- wurtz-stannite Cu2MgSiS4: DFT-HSE06 theoretical min. direct gap 3.07 eV [experiment: band gap = 3.2 eV (powder, UV/Vis/NIR diffuse reflectance)]